epsilon-titanium(II) hydride in I4/mmm, #139, pressurized to 3 GPa | DFT (LDA) | volume per atom: 7 Å^3/atom; vs experiment: TiH2 (I4/mmm) at ambient pressure: volume 7.25 Å³/atom (diffraction)
Al2PAs in R-3m, #166 | GFN1-xTB (tight binding) | volume per atom: 17 Å^3/atom
β-lithium aluminide in Fd-3m, #227 | PET-OMat-S (machine-learned potential) | volume per atom: 16 Å^3/atom
Ti3W5 in R32, #155 | DFT-PBEsol | volume per atom: 16 Å^3/atom